Simulation summary

- tetragonal lanthanum platinum silicide (LaPt2Si2) (P4/nmm): r²SCAN volume 18.3 Å³ per atom
- hexagonal HgS (mercury(II) sulfide) (P6_3mc): r²SCAN volume 26.1 Å³ per atom; vs observed: HgS (F-43m): volume 25.05 Å³/atom (diffraction)
- TiMoNi6 (Pmm2): r²SCAN volume 11.5 Å³ per atom
- Na2MnO3 (C2/m): r2SCAN+rVV10 volume 10.1 Å³ per atom
- hexagonal intermetallic Nb2Co3Ga (P6_3/mmc): r²SCAN volume 13.7 Å³ per atom
- NdBi3O4Cl4 (Pmm2): HSE06 volume 19.6 Å³ per atom
- orthorhombic As1 C2 Ho4 (Cmcm): r²SCAN volume 19.8 Å³ per atom
- orthorhombic thorium cobalt carbide (ThCoC2) (Amm2): r²SCAN volume 13.1 Å³ per atom
- orthorhombic intermetallic BaNiAl4 (Cmcm): r²SCAN volume 20.1 Å³ per atom
- orthorhombic intermetallic Mn2FeGa (Imm2): r²SCAN volume 13.0 Å³ per atom
- orthorhombic P4 Sb1 Y6 (Cmcm): r2SCAN+rVV10 volume 24.7 Å³ per atom
- monoclinic yttrium zirconium nitride (Y3ZrN4) (C2/m): r²SCAN volume 13.8 Å³ per atom
- rhombohedral scandium hafnium carbide (ScHf4C5) (R-3m): r²SCAN volume 12.6 Å³ per atom
- orthorhombic intermetallic TaCoNi2 (Pmmn): r²SCAN volume 12.0 Å³ per atom
- W2SiB2 (Cmmm): r²SCAN volume 10.7 Å³ per atom
- rhombohedral CdHfO3 (cadmium hafnate) (R-3): r²SCAN volume 13.1 Å³ per atom